DFT results

Pb₃SSe₂ (space group P3̄m1); GLLB-SC; computed E_g (direct) 0.829 eV
Sn5S2SeTe2 (space group I4mm), on the lattice of Pb5S2SeTe2; MS2; computed E_g (direct) 0.427 eV
ordered Na₀.₅Li₀.₅BF₄ (space group Amm2), (010) plane strained biaxially by +1%; HSE06@PBE; computed E_g (direct) 10.62 eV
GeHf₂N₄ (space group P2₁/m); GGA-PBEsol; computed E_g (direct) 1.650 eV
rutile GeO2 (space group P42/mnm); GGA-PBEsol; computed E_g (direct) 1.597 eV [experiment: band gap = 4.6 eV (rutile)]
CsRbAgInCl₆ (space group F4̄3m); GGA-PBE; computed E_g (direct) 0.876 eV
Pb₂HgSTe₂ (space group P3m1); r²SCAN0; computed E_g (direct) 2.127 eV
TlVO₃ (thallium metavanadate) (space group Pbcm); r²SCAN; computed E_g (direct) 3.157 eV
AlIn3Sb2P2 (space group Cmm2), at 3 GPa; HSE; computed E_g (direct) 0.917 eV
ordered Ga₀.₇₅Al₀.₂₅P (space group P3m1), [0001] axis strained uniaxially by -1%; rSCAN; computed E_g (direct) 1.805 eV
SiC (silicon carbide) (space group P3m1), [0001] axis strained uniaxially by +1%; GW (G0W0@PBE); computed E_g (direct) 3.801 eV [experiment: unstrained SiC (cubic, F-43m): smallest direct gap = 6.0 eV (300 K)]
Ge₂Si (space group Imma), [001], [100] shear strain component = +0.75%; GGA-PBEsol; computed E_g (direct) 0.319 eV
Ag₅FBr₄ (space group I4/mmm); AM05 (remark: doubtful: the gap is so narrow that the bands may be crossed or inverted); computed E_g (direct) 0.982 eV
ZrGeO₄ (zirconium germanate) (space group I4̄m2); GGA-PBEsol; computed E_g (direct) 3.391 eV
Sc3In2AlN6 (space group C2/m), +3% biaxial strain in the (001) plane; PBE0; computed E_g (direct) 3.776 eV
YNbO₄ (yttrium niobate) (space group P4̄m2), 12 GPa; HSE06@PBE; computed E_g (direct) 4.220 eV [experiment: YNbO4 (monoclinic fergusonite, C2/c) at ambient pressure: band gap = 4.56 eV (powder, 300 K, diffuse reflectance)]